Computed values

PBEsol gives GaAl4As5 in Imm2 (remark: without LO-TO splitting) a highest Γ-point phonon frequency of 362 1/cm.
PBE gives Ba4MgZnAs4 in I222 a unit cell dimension a of 6.677 Å, a b lattice parameter of 7.067 Å and a length of lattice vector c of 13.60 Å.
HSE06@PBE predicts that the (100) surface plane of InGaS2 in Pmn2_1 (7.5 Å thick) has an electron affinity (EA) of 4.30 eV.
In experiments on undoped InGaP2 (CuPt-ordered, R3m), the band gap is 1.8 eV (298 K, spontaneously ordered sample, approximate value). PBEsol predicts that a neutral vacant P site (next to 3 Ga and 1 In) in CuPt-ordered InGaP2 (cell size N_atoms = 28) has a calculated maximum bandgap in the neighbourhood of the Fermi energy of 0.635 eV and a calculated energy gap between occupied and unoccupied states of 0.000 eV.
PBEsol gives the (010) surface of MnP-type PdSi in Pnma (6.9 Å film) a density of states within about 0.2 eV of the Fermi energy of 0.367 states/eV per atom.
In the lab, CdTe (P63mc) shows a band gap of 1.47 eV (film, UV-Vis absorption). HSE06@PBE predicts that wurtzite CdTe has a calculated band gap of 1.50 eV.
PBEsol gives Cs4TlIn3I8 in P-3m1 (remark: doubtful: it includes the strain energy of another functional's geometry) an E_f of -1.10 eV per atom.
PBEsol gives the (11-20) surface plane of TiSnSe in P3m1 (8.4 Å thick) a calculated band gap of 0.00 eV.
Experimentally, TaS2 (P63/mmc) has a work function of 5.6 eV. r2SCAN+rVV10 predicts that a freestanding sheet of 2H-TaS2 in P6_3/mmc (thickness 1 layer) has a WF of 6.07 eV.
In the lab, bulk WO3 (P21/c) shows a band gap of 2.7 eV. r2SCAN gives the (100) surface plane of alpha-WO3 in P4/ncc (13.2 Å thick) a calculated band gap of 1.36 eV.
r2SCAN gives the (110) surface plane of Cd2Sn3O8 in C2/m (10.9 Å thick) an E_vac − E_VBM of 6.96 eV.
Measurements on CsI3 (Pnma) find a volume of 47.45 Å³/atom (diffraction). r2SCAN predicts that CsI3 in Pnma has an atomic volume of 50.0 Å³ per atom.
PBE+D3(BJ) predicts that Cl at the S position (site 3 of 3) in Hf2SnS6 in P-3m1 (site fraction 1/24) (remark: doubtful) has a net spin magnetic moment per cell of 0.161 Bohr magnetons and a maximum local spin moment of 0.024 Bohr magnetons.
MACE-MPA-0 (machine-learned potential) gives MgHgO2 in C2 a bulk elastic modulus of 96 GPa.
PBEsol+D3(BJ) predicts that the (001) surface plane of GeSiO4 in P2_1 (21.4 Å thick) has an electron affinity (EA) of 5.41 eV.
PBEsol gives a freestanding sheet of Sn3S3Te2Se (remark: doubtful) an E_vac − E_VBM of 5.77 eV.
PET-OMat-S (machine-learned potential) predicts that TiNbRu4Al2 in R-3m has an elastic constant C44 of 97.01 GPa.
HSE06 gives a freestanding sheet of Hf2TiS6 in C2/m (2 monolayers) an electron affinity (EA) of 5.30 eV.
PBEsol predicts that the (001) surface plane of tetragonal GeO2 (4.3 Å thick) has an electron affinity (EA) of 6.34 eV.
PBE gives the (101) surface of BaMn2P2 in I4/mmm (10.9 Å film) a density of states within about 0.2 eV of the Fermi energy of 0.696 states/eV per atom, a spin polarization ratio near the Fermi energy of -35.74 % and a maximum local spin moment of 2.895 Bohr magnetons.
LDA predicts that the (101) surface of RuCuAl4 in P4/mmm (6.7 Å film) (remark: doubtful) has a density of states within about 0.2 eV of the Fermi energy of 0.532 states/eV per atom.
PBEsol gives Li4Ag8Zn3Ga in Pm-3m an E_f of -0.20 eV per atom.
MACE-MPA-0 (machine-learned potential) gives CsKNO8I in I-4m2 a maximum zone-centre phonon frequency ω_max of the modelled cell of 806.1 1/cm.
LDA (VWN) predicts that B2 ScAl has a density of states within about 0.4 eV of the Fermi energy of 0.503 states/eV per atom.